Calculated properties

Q: What does MN12-SX give for α-CF4 (C2/c)?
A: The calculated direct band gap is 11.86 eV.

Q: What does HSE06 give for R-Nb2O5 (C2/m) (+2.4% uniaxial strain along [001])?
A: The calculated direct band gap is 4.627 eV, the E_strained − E_unstrained is 3.961 meV atom⁻¹ and the uniaxial stress σ (positive in tension) is 3.690 GPa.
In experiments on unstrained Nb2O5 (orthorhombic, Pbam), the band gap is 3.5 eV.

Q: What does HSE06 give for RbAlP (C2/m) (+0.8% uniaxial strain along [010])?
A: The calculated direct band gap is 1.607 eV, the direction-averaged hole mass mh (harmonic mean) is 0.467 m_e, the E_strained − E_unstrained is 0.348 meV atom⁻¹ and the uniaxial stress σ (positive in tension) is 0.532 GPa.

Q: What does HSE06+D3 give for beta-InSe (P63/mmc) (+3.38% shear, axes [11-20] and [1-100])?
A: The calculated direct band gap is 1.260 eV, the E_strained − E_unstrained is 2.533 meV atom⁻¹ and the tangential stress is 0.794 GPa.
Experiment gives InSe (P63/mmc) a band gap of 1.34 eV (as the energy of the lowest free exciton, at 17 K, by optical absorption, on a single crystal).

Task: estimate the HSE06 result for RbKNaSb (P-3m1).
Answer: calculated direct band gap 0.870 eV, Voigt–Reuss–Hill shear modulus 9.29 GPa, VRH Young's modulus 22.87 GPa, single-crystal elastic constant C11 30.33 GPa, single-crystal elastic constant C12 9.15 GPa and single-crystal elastic constant C13 6.73 GPa

Task: estimate the HSE06+D3 result for As4Se5 (P21/m) (lattice parameters set to As4S5 values).
Answer: calculated direct band gap 2.162 eV

Q: What does QSGW give for Li2HfF6 (P-31m) (pressurized to 3 GPa) (remark: doubtful: the step to a band edge, which was taken from another method's bands, may not hold here)?
A: The calculated direct band gap is 13.97 eV.

Task: estimate the LDA+SOC result for BeTe (F-43m).
Answer: calculated direct band gap 3.227 eV
In experiments on it, the smallest direct gap is 4.1 eV (zinc blende, 300 K, optical reflection).